Calculated properties

formula	space group	case	theory	remark	valence band maximum below the vacuum level [eV]	measured
gallium sesquioxide	-	(100) slab, about 12 Å thick	RPBE	-	6.95	-
indium monophosphide	-	(110) slab, about 12 Å thick, with Sb for the outermost P	BLYP+D3(BJ)	-	3.79	-
cadmium orthosilicate(010) surface	Pbam	9.7 Å film	HSE06+D4	-	6.07	-
ThCl4	I41/amd	(110) surface, 9.0 Å film	r2SCAN	-	8.54	-
wurtzite zinc telluride(11-20) surface	-	8.7 Å film	HSEsol	-	5.98	ZnTe (F-43m): ionisation energy = 5.79 eV
ferroelectric orthorhombic hafnium(IV) oxide(010) surface	-	5.0 Å film	PBEsol	-	7.23	-
WSSe	R3m	sheet, 1 layer	PBE+D3(BJ)	doubtful	5.02	-
CGe$_{2}$Si(11-20) surface	P3m1	3.5 Å film	LDA	-	4.84	-
ordered HfS$_{0.5}$Se$_{1.5}$	P-3m1	freestanding sheet, 1 layer	vdW-DF-cx	-	5.88	-
CdSe$_{3}$Zn$_{2}$(010) surface	Imm2	12.5 Å film	PBEsol+D3(BJ)	-	5.68	-
ordered Ge$_{0.25}$Si$_{0.75}$(11-20) surface	P3m1	15.6 Å film, hydrogen-capped	r2SCAN	-	4.54	-
indium gallium zinc oxide(11-20) surface	R3m	6.7 Å film	PBE	-	6.34	-
AlAsGaSb(11-20) surface	R3m	6.4 Å film	PBE	-	4.92	-
GeO$_{4}$Zr(010) surface	P2$_{1}$/m	7.4 Å film	PBE	-	7.07	-
6H-zinc monosulfide(10-10) surface	-	7.6 Å film	HSE06@PBE	-	5.86	ZnS (phase not stated): ionisation energy = 7.6 eV
SSb$_{2}$Se$_{2}$	-	freestanding sheet	r2SCAN	doubtful	5.76	-
β-trisilicon tetranitride(0001) surface	P6$_{3}$/m	5.8 Å film	RPBE	-	5.97	-
Cu2SnS3	Cc	(010) surface, 5.8 Å film	PW91	-	4.87	Cu2SnS3 (Cc): ionisation energy = 5.18 eV (powder, photoemission yield spectroscopy)
Ga2SeS	P3m1	sheet, 1 layer	SCAN	doubtful	6.46	-
SSe$_{3}$SnZr	Cm	freestanding sheet, 2 layers	r2SCAN	doubtful	6.28	-
AgSeTl(010) surface	Pnma	9.4 Å film	PBE	-	4.83	-
In2Ga2P3Bi	Cm	(010) surface, 10.2 Å film	PBEsol	-	4.70	-
ordered MgSe$_{0.75}$Te$_{0.25}$(010) surface	Cm	8.6 Å film	HSE06+D3(BJ)	-	6.70	-
AlAsN$_{2}$O(010) surface	Cc	8.7 Å film	r2SCAN+D3(BJ)-ATM	-	6.62	-
GaAlNAs	P3m1	(11-20) surface, 3.6 Å film	LDA	-	5.69	-
chalcopyrite CGSe(110) surface	I-42d	5.9 Å film	PBEsol	-	5.33	-
H$_{2}$NiO$_{2}$	P-3m1	freestanding sheet, 2 layers	r2SCAN+rVV10	-	2.83	-
orthorhombic germanium(II) sulfide	-	freestanding sheet, 2 layers	LDA	-	5.12	GeS (orthorhombic layered, Pnma): ionisation energy = 5.74 eV (XPS)
Ir2SbAsS2	P21	(001) surface, 11.8 Å film	LDA	-	5.18	-
wurtzite CdS	P63mc	(10-10) surface, 3.6 Å film	HSE06@PBE	-	6.42	CdS (P63mc): ionisation energy = 7.26 eV (photoemission)
CdI2-type magnesium diiodide	P-3m1	freestanding sheet, 2 layers	rVV10	-	6.47	-
ordered ZnSe$_{0.5}$Te$_{0.5}$(11-20) surface	P3m1	8.3 Å film	LDA	-	5.57	-